PBE predicts that PbZrBa₂O₆ (space group P4/mmm, no. 123) (67% unlike-species pairs, P4/mmm ordering) has an energy relative to the Fm-3m order of 7.054 meV/atom.

PBEsol predicts that CuCo₅ (space group P6̄2m, no. 189) has a lattice constant a of 4.264 Å, a lattice constant c of 4.000 Å, a density of 9.443 g/cm³, a mean distance to the nearest neighbour of 2.452 Å, a shortest distance from Cu to its first shell of neighbours of 2.461 Å and a longest distance from Cu to its first shell of neighbours of 2.462 Å.

PBEsol gives CoMn (space group P-6m2) a formation energy of -0.03 eV per atom.

PBE predicts that GaAlYLaO₆ (space group R3, no. 146) ((0001) biaxial strain, ε = -3%) has a hole mass (harmonic mean over directions) of 1.611 m_e, an energy relative to the unstrained cell of 27.20 meV/atom and a mean in-plane stress, positive in tension of -12.98 GPa.

optB88-vdW gives B2 AlIr (external pressure of 2 GPa) a mean Fermi velocity of 3.781 10⁵ m/s.

GFN1-xTB (tight binding) gives MoNbS₄ (space group P3̄m1, no. 164) ((0001) biaxial strain, ε = +0.8%) (remark: doubtful: it relaxed to a cell whose proportions differ from the given one's by over 8%) a volume of 17.2 Å³ per atom.

BLYP gives GaP (space group P6₃mc, no. 186) (in the unit cell of InP) (remark: doubtful) a shear modulus (Hill average) of 28.04 GPa, a Young's modulus (Hill average) of 50.52 GPa, an elastic constant C11 of 52.34 GPa, an elastic constant C12 of -4.13 GPa, an elastic constant C13 of -6.13 GPa and an elastic constant C33 of 54.62 GPa. Measurements on unstrained GaP (F-43m) find a shear modulus of 55.3 GPa (isotropic average of measured elastic constants) and a Young's modulus of 139 GPa (polycrystal, 298 K).

SCC-DFTB (tight binding) predicts that 4H-Ag (space group P63/mmc) (+6.75% shear strain between [1-100] and [0001]) has a density of states within about 0.2 eV of the Fermi level of 0.336 states/eV per atom, a mean Fermi velocity of 10.91 10⁵ m/s, an energy relative to the unstrained cell of 3.248 meV/atom and a shear stress of 0.806 GPa.

PBEsol predicts that NbTaLi₂O₆ (space group Pmm2, no. 25) (remark: doubtful) has an electron effective mass of 0.47 electron masses.

LDA predicts that BiCuH₄ (space group Cmmm, no. 65) (external pressure of 8 GPa) has a volume of 9.6 Å³ per atom.

HSE06@PBE predicts that CdZnSn2O6 (space group R3) (-1% uniaxial strain along [11-20]) has a calculated band gap of 2.97 eV.

PBEsol gives Sn₂ZnCdCu₄S₈ (space group P4̄2m, no. 111) a volume of 20.1 Å³ per atom.